Calculated properties

crystal	space group	case	theory	remark	result	measured
V_O near the a-HfO2/a-InGa3Zn2O8 interface	-	mixed Ga/Hf/Zn coordination (1/1/1), 0.7 Å inside a-InGa3Zn2O8 from interface 2	HSE	one site in one model	net spin moment (charge state 0) 0.00 μB; shortest distance across the vacancy, Ga-Zn (charge state 0) 3.05 Å	-
gas-phase Ru(CO)3⁺ production via e⁻ + Ru(C2H4)(CO)3 → Ru(CO)3⁺ + C2H4 + 2e⁻	-	-	ωB97M-V//ωB97X-D3(BJ)	not checked against measurements; far from the other functionals	thermochemical threshold energy at 0 K 8.59 eV	-
a free-standing (101) film of 8 cation layers cut from polar orthorhombic (Pca21) HfO2	-	polar axis c, with 1 × (F⁻ added on the positive face and O replaced by F on the negative face) per 36 Å² cell	r2SCAN+rVV10	the same calculation in HSE06 missed its lab check; the k-mesh can miss a band edge	ionisation energy (from the bulk band edge, polarization's positive face) 7.08 eV; ionisation energy (from the bulk band edge, polarization's negative face) 7.69 eV	-
H at a subsurface interstitial site of Si-terminated PtSi(011)	-	axes b < a < c, 1.3 H atoms/nm², most stable site up to 2.37 Å deep	BEEF-vdW on rescaled rev-vdW-DF2 geometries	the same calculation in rev-vdW-DF2 missed its lab check on pure metals; a host atom moved far off its site	absorption energy (H taken from gaseous ½ H2, negative if exothermic) 1.06 eV	-
gaseous GaPhCl2	-	name: dichloro(phenyl)gallium	ωB97M-V//ωB97X-D3(BJ)	-	C 2p share of the orbital emptied by vertical ionization 98 %; root-mean-square radius of the orbital emptied by vertical ionization 1.8 Å	-
beta-Si3N4	P63/m	C on Si's site next to a vacancy of N, charge 0, spin 1/2, on the N site with 3 Si at a mean 1.73 Å, about Cs symmetry, nucleus: N with 1 C at 1.46 Å and 2 Si at 1.76 to 1.78 Å, 1.46 Å from the atom with the most spin, mean of 2 alike	HSE	-	principal ¹⁴N hyperfine value (smallest in size) -3.00 MHz; principal ¹⁴N hyperfine value (middle in size) -3.23 MHz; principal ¹⁴N hyperfine value (largest in size) 5.60 MHz; core-polarization part of the isotropic ¹⁴N hyperfine coupling -1.80 MHz	-
Ru5 cluster adsorbed on graphene	-	most favorable adsorption geometry found, cluster unreacted with the surface	r2SCAN+rVV10	this method missed its lab check	binding energy per atom against isolated adatoms (positive if bound) 2.00 eV; energy to detach one atom as an isolated adatom 3.07 eV; energy per atom relative to the bulk metal 3.27 eV; binding energy per atom against free atoms (positive if bound) 3.40 eV; energy to split into adsorbed clusters of 3 and 2 atoms 4.40 eV	-
reaction CF3O(g) + e⁻ → COF2(g) + F⁻(g)	-	parent molecule: trifluoromethoxy radical	ωB97M-V//ωB97X-D3(BJ)	not checked against measurements	thermochemical threshold energy at 0 K -2.25 eV	-
otherwise hydrogen-terminated Si(001) 2x1 surface with non-rebonded SB-type steps	-	reaction Si3H8(g) → Si2H5* + SiH3* (dissociative adsorption) at two neighbouring atoms of a step's edge (bare Si and bare Si), 4.73 nm² surface cell	transition-state theory on rev-vdW-DF2//r2SCAN+rVV10	r2SCAN+rVV10 missed its lab check on barriers; a spin crossing wasn't calculated	log10 of the rate of crossing the barrier in s⁻¹ (from the gas at 1 Torr, per free site, 400 °C) 0.5; log10 of the rate of crossing the barrier in s⁻¹ (from the gas at 1 Torr, per free site, 600 °C) 0.5; log10 of the rate of crossing the barrier in s⁻¹ (from the gas at 1 Torr, per free site, 800 °C) 0.6; log10 of the rate of crossing the barrier in s⁻¹ (from the gas at 1 Torr, per free site, 1000 °C) 0.7; log10 of the rate constant of crossing the barrier in s⁻¹ (from the adsorbed state, 400 °C) 8.9; log10 of the rate constant of crossing the barrier in s⁻¹ (from the adsorbed state, 600 °C) 9.6	-
Sn6Nb6Y	P6/mmm, no. 191	-	r²SCAN	-	lattice constant a 5.781 Å; lattice constant c 9.602 Å	a = 5.75, c = 9.5 Å (293 K, diffraction)
Ga–Sb pair (neutral atoms, isolated)	-	energies in the center-of-mass system, classical scattering by the repulsive branch of the lowest state identified	scalar-relativistic Hartree-Fock	not checked against measurements	momentum-transfer cross section (at 100 eV) 4.53 Å²; momentum-transfer cross section (at 300 eV) 2.90 Å²; momentum-transfer cross section (at 1000 eV) 1.63 Å²; momentum-transfer cross section (at 3000 eV) 0.850 Å²	-
O2 as a molecular interstitial in an amorphous oxide with cation composition In:Ga = 2:1	-	located by a void, where at net charge 0 it sits as triplet molecular O2, one O free of metal bonds and the other forming a 2.62 Å In–O bond, electron chemical potential at the CBM, gaseous O2 as reference state	HSE	a learned potential made the glass; not checked against measurements, and a related check on crystals missed; without dispersion; one site in one model	formation energy (charge 0) 2.04 eV; formation energy (charge -1) 1.33 eV; formation energy (charge -2) 0.50 eV	-